V2O5 (Pnma) by r2SCAN → electronic part of the relative permittivity at the r²SCAN level 4.87; vs measured: V2O5 (Pmmn): electronic permittivity = 4
(001)-oriented ordered CuTe$_{0.75}$Se$_{0.25}$ surface (No. 25) by r2SCAN → surface energy γ 0.09 J/m²
LaRh$_{3}$Cu$_{2}$ (No. 191) by r²SCAN+rVV10 → theoretical density 9.75 g cm⁻³, E$_{compound}$ − E$_{competing}$ phases 27 meV per atom, cohesive energy (E$_{coh}$) 5.33 eV per atom, Fermi-level density of states 0.71 per eV per atom
ordered Zr$_{0.5}$Ti$_{1.5}$C (No. 164) by r2SCAN → formation energy per atom -0.67 eV per atom
Cs$_{2}$PbO$_{2}$ (No. 2), Ag$_\text{Pb}$ by the study of a defect (r²SCAN+rVV10, against HSE06's band edges, with one trapped carrier's self-interaction removed) → defect formation energy at mid-gap under the most favorable growth conditions 0.85 eV
Ti$_{2}$VC$_{3}$ (No. 71) by r2SCAN → formation energy per atom -0.83 eV per atom
ilmenite-type ZnSnO3 (R-3) by r²SCAN+rVV10 → theoretical density 6.83 g cm⁻³, E$_{compound}$ − E$_{competing}$ phases 47 meV per atom, cohesive energy (E$_{coh}$) 4.53 eV per atom
hexagonal zinc metatitanate, element: O by r2SCAN → mean O 1s core-level shift due to screening 1.21 eV
ScSi (scandium monosilicide) (No. 62), (110) surface by r2SCAN → WF 3.79 eV
ordered TiGe$_{0.25}$Si$_{0.75}$ (No. 11), dilute solid solution of hafnium by r2SCAN → ΔH$_{sol}$(Hf) -1.33 eV, heat of solution of hafnium at its solubility limit 0.35 eV, volume change per Hf solute atom 4.8 Å³
Cu2Mn3O8 (C2/m) by r2SCAN → net magnetization 0.00 μ_B/atom
dimorphite (tetraarsenic trisulfide) by r²SCAN+rVV10 → theoretical density 3.60 g cm⁻³, E$_{compound}$ − E$_{competing}$ phases 14 meV per atom, cohesive energy (E$_{coh}$) 3.19 eV per atom; vs measured: density = 3.51 g/cm³ (dimorphite I)
(010)-oriented Hf$_{3}$O$_{3}$N$_{2}$ surface (No. 63) by r2SCAN → surface energy γ 1.29 J/m²
LaGaBi$_{2}$ (No. 191), H$_\text{i}$ by r²SCAN+rVV10 → single-atom hydrogen binding energy in the host -0.30 eV, volume occupied by a single inserted H atom 6.2 Å³, net cell magnetic moment change ΔM for one added H atom 0.00 μ_B
Bi$_{2}$SiO$_{5}$ (bismuth metasilicate) (No. 36) by HSE06 → calculated electronic band gap 4.06 eV
ZnSb2O4 (P42/mbc) by HSE06 → net magnetization 0.00 μ_B/atom
Mg$_{3}$Se$_{2}$S (No. 9) by HSE06 → calculated E$_{g}$^dir 3.81 eV, calculated E$_{gap}$ with SO coupling 3.71 eV
(111)-oriented Y$_{6}$InSi$_{2}$ surface (No. 71) by r2SCAN → WF 3.45 eV
(100)-oriented Pd$_{8}$InSb$_{2}$ surface (No. 12), slab: large by RPBE → RPBE adsorption energy of OCH$_{3}$ 0.87 eV
Y$_{15}$TiGe$_{16}$O$_{56}$ (No. 8) by HSE06 → calculated electronic band gap 2.87 eV
(201)-oriented Hf$_{2}$TaSi$_{2}$ surface (No. 127) by RPBE (remark: on (201), next to Hf and Ta, at a higher saddle than the lowest, with the bond at 1.36 Å) → RPBE transition-state energy for CO dissociation -0.59 eV
AgZnGaTe$_{3}$ (No. 8) by derived from HSE06, and from the study of doping limits (r²SCAN+rVV10, against HSE06's band edges) → doping-limit window width 0.73 eV
YCo(CN)6 (P63/mmc) by LDA → atomic volume 21.1 A^3/atom
Zr$_{6}$Ru$_{7}$Ga$_{16}$ (No. 225) by r2SCAN → average formation energy E$_{f}$ for a vacancy set 0.41 eV
Zn8Ge4Si4BiP15 (P1), (1-11) surface by r2SCAN → surface energy γ 0.94 J/m²
Sb$_{2}$Se$_{2}$S (No. 166) by r²SCAN+D4 → calculated band gap E$_{g}$ of an isolated single layer 0.79 eV
Na$_{2}$BaSi$_{4}$ (No. 46) by r2SCAN → atomic volume 26.3 A^3/atom; vs measured: volume = 26.21 Å³/atom (296 K, diffraction)
GdNi2Ga (Pmma) by r2SCAN → shear modulus μ 49 GPa, Young's modulus 127 GPa
CdAlON (No. 29) by HSE06 → calculated E$_{g}$^dir 2.43 eV, calculated E$_{gap}$ with SO coupling 2.43 eV
CuIn$_{5}$Se$_{8}$ (No. 111) by r²SCAN+rVV10 → atomic volume 27.5 A^3/atom
ordered MgGe$_{0.5}$Si$_{0.5}$N$_{2}$ (No. 7) by r2SCAN → theoretical density 3.82 g cm⁻³, E$_{compound}$ − E$_{competing}$ phases 3 meV per atom, cohesive energy (E$_{coh}$) 4.94 eV per atom
calcium metaborate(I), compare: structure by LDA → volume in the local-density approximation 10.43 A^3/atom, E$_{f}$ (LDA) -3.010 eV per atom; vs measured: volume = 10.98 Å³/atom (diffraction), formation enthalpy = -2022.1 kJ/mol (298 K)